Computed values

V2Cs2TeSSe4 (space group P1, no. 1) / HSE06 hybrid DFT / formation energy: -0.93 eV atom⁻¹
AlS (space group R-3m) / DFT-LDA / calculated minimum direct energy gap: 2.331 eV
KRhF6 (space group R-3), at 15 GPa / r2SCAN meta-GGA (remark: without LO-TO splitting) / ω_max(Γ): 679 cm^-1
AgScSe2 (space group R-3m) / PET-OMat-S (machine-learned potential) / V/N: 27.0 Å^3/atom
ThSeF2 (space group Pmmn) / r2SCAN meta-GGA / minimum optical phonon frequency ω_min at the Γ point (imaginary modes negative): 72.08 cm^-1
CaRbSbI6 (space group P312, no. 149) / PET-OMAD-S (machine-learned potential) / V/N: 46.4 Å^3/atom
PbWO4 (space group I41/a), on the lattice of CaWO4 / ωB97X / calculated minimum direct energy gap: 8.606 eV; vs measured: unstrained PbWO4 (I41/a): band gap = 4.7 eV (thermoluminescence and photocurrent)
Zn4KP2As (space group P4/mmm, no. 123) / PBEsol+SOC (remark: doubtful: the gap is so narrow that the bands may be inverted) / hole effective mass (harmonic mean over directions): 0.475 m₀
LuH2Se2Cl (space group P21/m, no. 11) / DFT (PBEsol) / bulk modulus K: 19 GPa
Cu2MgSiS2Te2 (space group Fmm2) / DFT (PBEsol) (remark: doubtful) / average high-frequency dielectric constant: 9.169 / zero-frequency electronic refractive index (directional average): 3.028
Ru3Ta (space group P63/mmc, no. 194) / r2SCAN meta-GGA / D(E) averaged from about 0.2 eV below to about 0.2 eV above EF: 1.179 states/eV per atom
Al4SrBaO8 (space group P-31m, no. 162) / HSE06 hybrid DFT / formation energy: -3.17 eV atom⁻¹
InAgMg2Se4 (space group I-42m, no. 121), under biaxial strain of +1.5% in the (100) plane / EV93 / calculated minimum direct energy gap: 1.708 eV
Pb3BaSe4 (space group Cmmm, no. 65) / HSE06 hybrid DFT / calculated bandgap energy: 1.31 eV
BaMgB2O5 (space group C2), -0.5% biaxial strain in the (100) plane / r2SCAN meta-GGA / calculated bandgap energy: 5.05 eV
Ag2Ba2S2Se (space group C2/m, no. 12), under biaxial strain of +3% in the (001) plane / r2SCAN meta-GGA / ΔE vs. the undeformed cell: 13.86 meV per atom / average in-plane stress (tensile positive): 2.481 GPa
Al2S3 (space group Pbcn, no. 60), in the Ga2S3 lattice / HSE06 hybrid DFT / average nearest-neighbour interatomic distance: 2.388 angstrom / mean Al-site bond distance (CN = 6): 2.467 angstrom
ZrHf2Sc9 (space group Immm, no. 71) / DFT (PBEsol) / minimum optical phonon frequency ω_min at the Γ point (imaginary modes negative): 76.05 cm^-1
AlHg2LiSe4 (space group I-4, no. 82), under biaxial strain of +2% in the (110) plane / r2SCAN meta-GGA / minimum optical phonon frequency ω_min at the Γ point (imaginary modes negative): 27.27 cm^-1
Zn2SiGePAs3 (space group P1) / r2SCAN meta-GGA / lattice parameter a: 5.572 angstrom / lattice constant b: 5.591 angstrom / lattice parameter c: 6.730 angstrom / calculated density: 4.748 g cm⁻³ / average nearest-neighbour interatomic distance: 2.339 angstrom
Zr4SnC2Sb (space group P-6m2) / mBEEF / D(E) averaged from about 0.2 eV below to about 0.2 eV above EF: 0.472 states/eV per atom
TlPO4 (space group Cmcm, no. 63) / PET-OMAD-S (machine-learned potential) / minimum optical phonon frequency ω_min at the Γ point (imaginary modes negative): -46.89 cm^-1
Zn2La2PSbO2 (space group P4mm, no. 99), uniaxially strained by +1.5% along [100] / r2SCAN+SOC / V/N: 19.9 Å^3/atom
SrAuAl3 (space group I4mm) / PET-OMAD-S (machine-learned potential) / Voigt–Reuss–Hill shear modulus: 34.16 GPa / isotropic Young's modulus in the Voigt–Reuss–Hill (VRH) scheme: 87.69 GPa / C11: 103.9 GPa / C12: 35.99 GPa / C13: 57.14 GPa / C33: 102.7 GPa